Simulation summary

MgZnTh2N4 in Pmm2; hybrid DFT (HSE06); average volume per atom: 15.6 A^3/atom
triclinic NbNi₄Ga in P-1; BEEF-vdW; average volume per atom: 12.7 A^3/atom
Cs2NbOCl5 in I4mm; r²SCAN+D3(BJ); average volume per atom: 29.3 A^3/atom
triclinic K₄PtP₂S₈ in P-1; r²SCAN+rVV10; average volume per atom: 25.4 A^3/atom
theta-Al2O3 in C2/m, at 4.5 GPa; PET-OMAD-S (machine-learned potential); average volume per atom: 9.2 A^3/atom; vs experimental value: Al2O3 (C2/m) at ambient pressure: volume 9.37 Å³/atom (diffraction)
RuAsP in Pmn21, +1% biaxial strain in the (001) plane; BEEF-vdW; average volume per atom: 16.3 A^3/atom
monoclinic Hg₂Te₂Se₃S in Cm, -1.5% isotropic strain within the (001) plane; rVV10; average volume per atom: 27.5 A^3/atom
tetragonal Pd₃CuSn₂ in P4/mmm; HSE12s; average volume per atom: 16.6 A^3/atom